Relaxed structures from a DFT study of Ni on Mo's site in MoS2 (P63/mmc)

They can include metastable forms and reference structures, such as a clean host or a free molecule. Learned potentials proposed many of the starting structures, and made any amorphous part.

A periodic cell (Mo17NiS36, charge -4, net moment 2 μB), relaxed in DD-RSH-CAM with forces of up to 0.20 eV/Å left:
54
Lattice="9.5196 0 0 4.7598 8.2442 0 0 0 12.4361" pbc="T T T"
S 7.831 0.819 1.48
S 9.546 3.814 1.487
S 4.75 0.901 1.579
S 3.184 3.628 1.623
S 6.362 3.662 1.583
S 4.813 6.422 1.624
S 7.948 6.443 1.594
S 11.11 6.41 1.56
S 1.582 0.911 1.721
Ni 9.246 1.994 2.911
Mo 6.314 1.81 3.095
Mo 4.784 4.566 3.128
Mo 7.947 4.618 3.092
Mo 11.132 4.628 3.111
Mo 9.547 7.32 3.129
Mo 12.666 7.257 3.105
Mo 3.239 1.786 3.177
Mo 6.424 7.293 3.187
S 7.966 0.879 4.596
S 6.393 3.645 4.627
S 9.554 3.68 4.604
S 1.733 0.822 4.749
S 4.83 0.895 4.687
S 3.18 3.66 4.655
S 4.776 6.407 4.657
S 8 6.368 4.673
S 11.124 6.407 4.674
S 3.182 1.831 7.798
S 6.349 1.826 7.796
S 9.527 1.832 7.802
S 4.768 4.58 7.801
S 7.942 4.574 7.803
S 11.106 4.573 7.798
S 6.347 7.325 7.796
S 9.528 7.329 7.804
S 12.701 7.332 7.8
Mo 1.601 0.916 9.328
Mo 4.768 0.921 9.331
Mo 7.941 0.924 9.333
Mo 3.183 3.664 9.331
Mo 6.355 3.656 9.33
Mo 9.529 3.663 9.334
Mo 4.77 6.415 9.33
Mo 7.937 6.417 9.33
Mo 11.122 6.411 9.331
S 3.179 1.828 10.863
S 6.346 1.827 10.867
S 9.53 1.83 10.862
S 4.767 4.58 10.86
S 7.937 4.577 10.859
S 11.111 4.574 10.863
S 6.347 7.327 10.864
S 9.527 7.327 10.857
S 12.703 7.328 10.86

A periodic cell (Mo17NiS36, charge -1, net moment 3 μB), relaxed in DD-RSH-CAM with forces of up to 0.14 eV/Å left:
54
Lattice="9.5196 0 0 4.7598 8.2442 0 0 0 12.4361" pbc="T T T"
S 1.703 0.834 1.48
S 9.514 3.816 1.48
S 4.8 0.911 1.579
S 7.928 0.905 1.649
S 6.358 3.632 1.601
S 3.184 3.669 1.569
S 4.739 6.434 1.605
S 7.95 6.423 1.552
S 11.118 6.453 1.574
Ni 9.701 1.944 2.855
Mo 3.193 1.805 3.077
Mo 4.761 4.577 3.113
Mo 7.938 4.628 3.09
Mo 11.092 4.618 3.078
Mo 6.393 7.301 3.091
Mo 9.514 7.326 3.108
Mo 6.311 1.801 3.165
Mo 12.644 7.305 3.167
S 1.57 0.888 4.573
S 3.154 3.651 4.609
S 6.363 3.665 4.647
S 9.499 3.676 4.575
S 4.771 6.421 4.646
S 7.939 6.414 4.644
S 7.804 0.834 4.744
S 4.716 0.903 4.651
S 11.068 6.384 4.657
S 3.166 1.83 7.777
S 6.342 1.829 7.775
S 9.515 1.831 7.778
S 4.754 4.578 7.777
S 7.93 4.577 7.777
S 11.099 4.577 7.776
S 6.341 7.329 7.777
S 9.514 7.327 7.776
S 12.687 7.328 7.774
Mo 1.588 0.919 9.314
Mo 4.761 0.92 9.31
Mo 7.934 0.918 9.311
Mo 3.174 3.666 9.311
Mo 6.348 3.665 9.311
Mo 9.521 3.667 9.314
Mo 4.76 6.415 9.311
Mo 7.933 6.414 9.31
Mo 11.109 6.414 9.31
S 3.169 1.831 10.847
S 6.342 1.829 10.847
S 9.513 1.83 10.849
S 4.755 4.578 10.846
S 7.925 4.578 10.845
S 11.103 4.58 10.846
S 6.34 7.325 10.846
S 9.515 7.327 10.844
S 12.687 7.327 10.847

A periodic cell (Mo17NiS36, charge -1, atomic moments summing to 0.8 μB), relaxed in r2SCAN+rVV10:
54
Lattice="9.5196 0 0 4.7598 8.2442 0 0 0 12.4361" pbc="T T T"
S 9.493 3.835 1.388
S 3.169 3.656 1.549
S 6.299 3.68 1.528
S 7.921 6.473 1.536
S 11.123 6.48 1.541
S 4.768 0.92 1.561
S 4.763 6.471 1.608
S 1.526 0.967 1.729
S 8.067 1.049 1.76
Mo 7.895 4.586 3.019
Mo 11.073 4.597 3.021
Mo 3.222 1.837 3.149
Mo 6.292 1.89 3.139
Mo 4.739 4.601 3.111
Mo 9.525 7.325 3.109
Mo 6.415 7.311 3.175
Mo 12.648 7.331 3.161
Ni 9.566 1.296 3.359
S 9.5 3.441 4.411
S 3.126 3.686 4.641
S 4.779 0.905 4.711
S 7.896 0.899 4.722
S 6.347 3.709 4.651
S 7.988 6.337 4.666
S 4.759 6.41 4.692
S 11.066 6.353 4.66
S 1.684 0.832 4.757
S 3.175 1.843 7.787
S 6.345 1.844 7.787
S 9.52 1.845 7.782
S 4.757 4.59 7.785
S 7.935 4.587 7.785
S 11.102 4.588 7.785
S 6.347 7.333 7.787
S 9.52 7.336 7.788
S 12.69 7.336 7.784
Mo 1.588 0.929 9.337
Mo 4.763 0.928 9.343
Mo 7.938 0.93 9.337
Mo 3.174 3.677 9.34
Mo 6.348 3.678 9.341
Mo 9.522 3.677 9.345
Mo 4.761 6.425 9.341
Mo 7.935 6.423 9.342
Mo 11.109 6.423 9.342
S 3.17 1.839 10.896
S 6.349 1.84 10.896
S 9.52 1.84 10.895
S 4.757 4.592 10.896
S 7.93 4.589 10.898
S 11.107 4.589 10.899
S 6.344 7.34 10.895
S 9.52 7.336 10.897
S 12.693 7.341 10.897
